DFT results

r2SCAN+rVV10 run on Cs6ZnSb2Te (space group R-3m) finished: net magnetic moment μ = 0.0 Bohr magnetons per atom
DFT-r2SCAN run on Ni5Al6 (space group Immm) finished: net magnetic moment μ = 0.0 Bohr magnetons per atom
DFT-r2SCAN run on Rb3YTeO6 (space group R-3c) finished: volume = 18 Å^3/atom
r2SCAN+rVV10 run on RaB2O4(001) slab (space group Pbcn) finished: ionization potential = 5.5 eV
DFT-HSE06 run on NaY15In15AsO48 (space group P1) finished: crystal density = 6.39 g/cc
DFT-r2SCAN run on Fe2CoAl8(11-2) slab (space group C2/m) finished: E_vac − E_F = 4.5 eV
DFT-PBEsol run on NaCaTiNbO6 (space group R3) finished: bulk modulus B = 139 GPa
the study of a defect in HSE06 (with r2SCAN+rVV10's lattice and size correction) run on c-BAs, interstitial H finished: donor ionisation energy E_C − E_D calculated with HSE06 = 1.07 eV, defect acceptor ionization energy E_A − E_V calculated with HSE06 = 1.09 eV, HSE06 depth of the defect's deepest level from the nearer band edge = 0.76 eV
DFT-PBEsol run on Cu3S2 (space group R3m) finished: G = 24 GPa, Young's modulus = 67 GPa
DFT-r2SCAN run on Pd2Zn11 (space group I-43m) finished: enthalpy of formation = -0.3 eV atom⁻¹
DFT-r2SCAN run on ScCoGa (space group Pnma) finished: G = 42 GPa, Young's modulus = 111 GPa
DFT-r2SCAN run on NiCo3As4HTe4 (space group P1), spin-restricted finished: crystal density = 7.74 g/cc, cohesive energy = 3.32 eV atom⁻¹, density of states at the Fermi level = 0.49 per eV per atom
DFT-r2SCAN run on W2SiB2(112) slab (space group Pmmn) finished: surface energy γ = 1.5 J m-2
DFT-HSE06 run on Al2Ge3O9 (space group P321), carriers: electrons finished: minimum eigenvalue of the electron effective mass tensor at the HSE06 level = 0.41 m_0, HSE06 electron effective mass along the heaviest direction = 0.54 m_0, assured conduction-band density of states effective mass at the HSE06 level = 0.48 m_0, N_v*K* (electrons, HSE06) = 1, assured HSE06 conduction-band complexity factor = 1, smallest HSE06-calculated vertical energy difference between the electron band and the next band near the CB edge = 1.71 eV
DFT-HSE06 run on ε-Bi2O3 (space group Pccn) finished: computed smallest valence-to-conduction band separation at the same k-point = 3.20 eV, crystal density = 8.08 g/cc, formation energy ΔE_cp relative to the most competing phases = -47 meV per atom [experimental value: Bi2O3 (α (bismite), P21/c): density 9.371 g/cm³ (298 K, X-ray density); Bi2O3 (β, tetragonal, P-421c): band gap 2.58 eV]
DFT-r2SCAN run on CoSc9Ga2Ta3Nb9O48 (space group P1) finished: enthalpy of formation = -3.1 eV atom⁻¹
DFT-r2SCAN run on PtZrO4 (space group P-421m) finished: computed band gap E_g = 1.4 eV
DFT-r2SCAN run on HfFeAs(013) slab (space group Pnma) finished: E_vac − E_F = 3.9 eV
r2SCAN+rVV10 run on K8HC13O(OH)7 (space group P-1) finished: computed band gap E_g = 0.1 eV
DFT-r2SCAN run on Nb3Co4Be7B (space group Fm-3m) finished: crystal density = 6.41 g/cc, cohesive energy = 5.02 eV atom⁻¹, density of states at the Fermi level = 0.372 per eV per atom
DFT-r2SCAN run on La23Zr(10-10) slab (space group P6_3/mcm) finished: surface energy γ = 0.8 J m-2
DFT-r2SCAN run on Ag4PbMg13In2Te20 (space group I-4), (100) surface finished: E_vac − E_F = 5.4 eV
r2SCAN+rVV10 run on BaPaN2 (space group P4/nmm) (remark: the magnetic order is undecided) finished: net magnetic moment μ = 0.2 Bohr magnetons per atom
DFT-r2SCAN run on FePd5 (space group Cmmm) finished: crystal density = 11.16 g/cc, formation energy ΔE_cp relative to the most competing phases = -4 meV per atom, cohesive energy = 4.33 eV atom⁻¹, density of states at the Fermi level = 0.69 per eV per atom
HSEsol run on rock-salt SrO (space group Fm-3m) finished: computed smallest valence-to-conduction band separation at the same k-point = 4.75 eV, bandgap calculated with spin–orbit coupling (SOC) = 4.66 eV, crystal density = 5.18 g/cc, formation energy ΔE_cp relative to the most competing phases = -803 meV per atom [experimental value: smallest direct gap 5.79 eV (NaCl structure, 2 K, at X), band gap 5.7 eV, density 5.1 g/cm³ (cubic, 298 K)]
DFT-r2SCAN run on Zr36Ni11BiN12 (space group Pmm2) finished: enthalpy of formation = -1.0 eV atom⁻¹
DFT-r2SCAN run on Ag14Sb12O37 (space group P1) finished: crystal density = 7.02 g/cc, formation energy ΔE_cp relative to the most competing phases = 32 meV per atom, cohesive energy = 3.86 eV atom⁻¹
r2SCAN+rVV10 run on Ti2CBi (space group Pmmn), spin-restricted finished: volume = 18 Å^3/atom
r2SCAN+rVV10 run on CsTlBaPt2Ir4B7N7Te12 (space group P3) finished: volume = 23 Å^3/atom
r2SCAN+rVV10 run on NaIn5Se8 (space group F-43m) finished: crystal density = 5.45 g/cc, formation energy ΔE_cp relative to the most competing phases = 28 meV per atom, cohesive energy = 3.31 eV atom⁻¹
DFT-r2SCAN run on Ni9Sb8 (space group P-6m2) finished: bulk modulus B = 128 GPa
DFT-HSE06 run on LiSrCaAlSbSe2 (space group R-3m) finished: computed smallest valence-to-conduction band separation at the same k-point = 2.19 eV, bandgap calculated with spin–orbit coupling (SOC) = 1.38 eV